First-principles data

Task: estimate the DFT (r2SCAN) result for HfTaBe$_2$B$_2$ (hafnium tantalum beryllium boride) (space group P6$_3$/mmc, hexagonal).
Answer: density 10.52 g/cm³, cohesive energy 6.41 eV/atom and states at Fermi level 0.23 per eV per atom

Q: What does DFT (r2SCAN) give for BaAl$_2$O$_4$ (barium aluminum oxide) (space group Imm2, orthorhombic)?
A: The formation energy is -3.32 eV/atom.
As measured, BaAl2O4 (P63) has a formation enthalpy of -2324 kJ/mol (298 K, Kubaschewski's thermochemical tables).

Task: estimate the r2SCAN+U result for Mn3Al8O18 (space group P-1).
Answer: volume 9.0 Å³/atom

Q: What does DFT (r2SCAN) give for MnFe$_2$B$_3$ (manganese iron boride) (space group P2$_1$/c, monoclinic)?
A: The largest atomic moment is 2.27 μB, the magnetisation is 1.50 T, the size of the spin polarisation at Fermi level is 19 % and the lead of parallel spins over the best other order is 39 meV per magnetic atom.